Task: estimate the SCAN+rVV10 result for Ba2Li3Ge [R-3m] (on the lattice of Ba2Mg3Ge).
Answer: computed energy gap 0.00 eV

Task: estimate the TPSSh result for Cd$_{3}$SeTe$_{2}$ [Pmm2].
Answer: computed energy gap 1.22 eV

Q: What does DFT-LDA give for Ag3CuIn2 [Pm] (+2.25% shear strain between [001] and [010])?
A: The computed energy gap is 0.00 eV.

Task: estimate the HSEsol result for Ca$_{4}$Zn intermetallic [I4/m].
Answer: computed energy gap 0.00 eV

Q: What does DFT-LDA give for calcium molybdate [Cmcm] (on the lattice of SrMoO4)?
A: The computed energy gap is 3.77 eV.
Experimentally, unstrained CaMoO4 (tetragonal scheelite, I41/a) has a band gap of 4.5 eV (single crystal, optical absorption).

Q: What does r²SCAN+SOC give for LaScTa₂O₈ [C2, no. 5] (-2% (100) biaxial strain)?
A: The computed energy gap is 4.19 eV.

Q: What does PBEsol+DMFT give for Co$_{2}$RhAl$_{3}$ intermetallic [P4/mmm]?
A: The computed energy gap is 0.00 eV.

Q: What does HSE06 hybrid DFT give for GaBiTe$_{2}$ (gallium bismuth telluride) [R$\bar{3}$m]?
A: The computed energy gap is 0.37 eV.

Task: estimate the optB88-vdW result for NbVAu$_{2}$ intermetallic [P4/mmm] (+1.5% biaxial strain in the (110) plane).
Answer: computed energy gap 0.00 eV

Task: estimate the HSE06 hybrid DFT result for Cu$_{2}$CdGeS$_{2}$Se$_{2}$ [Fmm2] (-2.4% biaxial strain in the (001) plane).
Answer: computed energy gap 1.30 eV

Task: estimate the optB88-vdW result for RbCdSbBr₆ [P312].
Answer: computed energy gap 3.01 eV

Q: What does DFT (PBEsol) give for bismuth trisulfide [R$\bar{3}$c] (-0.8% uniaxial strain along [0001])?
A: The computed energy gap is 0.99 eV.
Experiment gives unstrained Bi2S3 (Pnma) a band gap of 1.3 eV (298 K).

Task: estimate the r2SCAN meta-GGA result for CoCu<sub>2</sub>SiS<sub>4</sub> [Pc] (remark: not the ground state).
Answer: computed energy gap 0.69 eV

Q: What does HSE06 hybrid DFT give for FeNiP (iron nickel phosphide) [P$\bar{6}$2m] (+3.6% shear strain between [11-20] and [0001])?
A: The computed energy gap is 0.00 eV.

Q: What does HSE12 give for SrCaF4 [P4/mmm]?
A: The computed energy gap is 9.62 eV.

Q: What does HSEsol give for CrCuTe$_{4}$ (chromium copper telluride) [P2/m] (+1.5% biaxial strain in the (100) plane)?
A: The computed energy gap is 0.00 eV.

Q: What does TM give for ZnInF$_{6}$ (zinc indium fluoride) [R$\bar{3}$] (+3.6% shear strain between [0001] and [1-100])?
A: The computed energy gap is 0.00 eV.

Q: What does GW (G₀W₀@r²SCAN) give for Ge$_{2}$Nb$_{2}$O$_{7}$ [C2/m]?
A: The computed energy gap is 2.70 eV.

Task: estimate the N12 result for YAgSSe [R$\bar{3}$m].
Answer: computed energy gap 1.67 eV

Q: What does GW (G₀W₀@r²SCAN) give for wurtzite beryllium sulphide [P6$_{3}$mc]?
A: The computed energy gap is 5.25 eV.
Experiment gives BeS (F-43m) a band gap of 5.5 eV.

Q: What does DD-r²SCANH give for La$_{3}$HF$_{2}$Cl$_{6}$ [Cm]?
A: The computed energy gap is 7.10 eV.

Q: What does HSE06 hybrid DFT give for W$_{2}$RuNi intermetallic [I4/mmm]?
A: The computed energy gap is 0.00 eV.

Task: estimate the HSE06 hybrid DFT result for CuSiP$_{2}$ [I$\bar{4}$2d] (on the lattice of CuGeP2).
Answer: computed energy gap 0.00 eV

Q: What does evGW0@r²SCAN give for magnesium metasilicate [R32] (at 2 GPa)?
A: The computed energy gap is 8.80 eV.
In the lab, MgSiO3 (enstatite, Pbca) at ambient pressure shows a band gap of 8.8 eV (300 K, normal-incidence specular reflectance).

Task: estimate the HSE06 hybrid DFT result for CaMg$_{2}$S$_{3}$ (calcium magnesium sulfide) [P$\bar{3}$m1].
Answer: computed energy gap 3.87 eV

Task: estimate the r²SCAN50 result for K$_{3}$Zn$_{2}$F$_{7}$ (potassium zinc fluoride) [I4/mmm].
Answer: computed energy gap 10.85 eV

Task: estimate the RS-DDH result for AuIrS$_{2}$ (gold iridium sulfide) [R$\bar{3}$m] (-2% uniaxial strain along [0001]).
Answer: computed energy gap 1.75 eV

Task: estimate the r²SCAN+rVV10 result for 2H-molybdenum ditelluride [P6$_{3}$/mmc] (-2% biaxial strain in the (0001) plane).
Answer: computed energy gap 0.85 eV
Experiment gives unstrained MoTe2 (2H, P63/mmc) a band gap of 1.0 eV.

Task: estimate the HSE06 hybrid DFT result for CaReBr$_{5}$Cl [P1] (on the lattice of CaMnBr5Cl).
Answer: computed energy gap 2.44 eV

Task: estimate the GW (G₀W₀@HSE06) result for GaBiSbInO$_{6}$ [R3] (at 2 GPa).
Answer: computed energy gap 4.58 eV

Task: estimate the HSE06 hybrid DFT result for AgPt intermetallic [P4/mmm] (3 + 3 superlattice).
Answer: computed energy gap 0.00 eV

Q: What does GW (G₀W₀@r²SCAN) give for Pb3SnSe4 [P4/mmm] (remark: doubtful: the gap is so narrow that the bands may be crossed or inverted)?
A: The computed energy gap is 0.13 eV.